Calculated properties

[rVV10] monoclinic Nb2SeS3 (space group Cm, no. 8): atomic volume = 20.9 Å^3/atom
[HSE06] tetragonal HfZrCuZn (space group P4mm, no. 99), keeping the HfZrPdZn lattice: density of states within about 0.2 eV of the Fermi energy = 0.812 states/eV per atom, mean Fermi speed = 2.785 10⁵ m/s
[PBEsol] orthorhombic SrPd2Al (space group Pmmn, no. 59): wavenumber of the lowest-lying optical phonon at the Brillouin zone centre (negative if imaginary) = 70.29 cm⁻¹, dimensionless electron–phonon coupling λel-ph = 0.191, electron mean free path λ (300 K) = 17.12 nm
[HSE06] tetragonal Hf2TiVN (space group P4/mmm, no. 123): wavenumber of the lowest-lying optical phonon at the Brillouin zone centre (negative if imaginary) = 126.7 cm⁻¹
[HSE03] trigonal Al6P5As (space group P3m1, no. 156), P = 1.5 GPa: calculated minimum direct band gap = 2.807 eV
[PBEsol+D3(BJ)] 4H-SiC (space group P63mc), -3.6% biaxial strain in the (0001) plane, other dimensions held: strain energy Es = 58.45 meV per atom, direction-averaged in-plane stress σip (positive for tension) = -26.48 GPa
[r²SCAN+D3(BJ)] 1T-HfSe2 (space group P-3m1): wavenumber of the lowest-lying optical phonon at the Brillouin zone centre (negative if imaginary) = 105.8 cm⁻¹, orientation-averaged phonon thermal conductivity at room temperature = 8.800 W m-1 K-1, in-plane (⊥ c) lattice thermal conductivity at room temperature = 12.14 W m-1 K-1, κph ∥ c at room temperature = 2.119 W m-1 K-1, mean κ_lat of the monoisotopic crystal at room temperature = 8.898 W m-1 K-1
[r²SCAN-L] rhombohedral Cu3S2 (space group R32, no. 155): ΔEf = -0.21 eV atom⁻¹
[CHGNet 0.3.0+D3(BJ) (machine-learned potential)] orthorhombic CuGeO3, uniaxially strained by -1% along [010] (remark: not the ground state; without LO-TO splitting): highest-frequency Γ mode without LO–TO splitting = 700 cm⁻¹; vs expt.: unstrained CuGeO3 (orthorhombic, non-dimerized, Pmma): highest zone-centre phonon = 890.9 cm⁻¹ (single crystal, inelastic neutron scattering)
[r²SCAN+rVV10] 2H-WSe2 (space group P63/mmc, no. 194), applied [1-100]–[11-20] shear of +6.75%: strain energy Es = 23.50 meV per atom, shear stress τ = 5.365 GPa
[TASK] Ca2In2I3Cl3 (space group Cm): calculated VBM–CBM gap = 4.31 eV
[r²SCAN+rVV10] hexagonal ZnNi2Cu3 (space group P6/mmm, no. 191), keeping the MgNi2Cu3 lattice: density of states within about 0.2 eV of the Fermi energy = 0.481 states/eV per atom, largest atomic spin magnetic moment = 0.000 Bohr magnetons
[HSEsol] cubic TiOs2Sn (space group Fm-3m, no. 225): calculated VBM–CBM gap = 0.59 eV
[PET-OMat-S (machine-learned potential)] TiV2MoO6 (space group R3), +1.2% biaxial strain in the (11-20) plane (remark: without LO-TO splitting): highest-frequency Γ mode without LO–TO splitting = 622 cm⁻¹
[PBEsol] hexagonal Zr2InN (space group P63/mmc, no. 194), (11-20)-plane biaxial strain: +1%: calculated VBM–CBM gap = 0.00 eV
[AM05] hexagonal Zr4SnPN2 (space group P-6m2, no. 187): density of states within about 0.2 eV of the Fermi energy = 0.338 states/eV per atom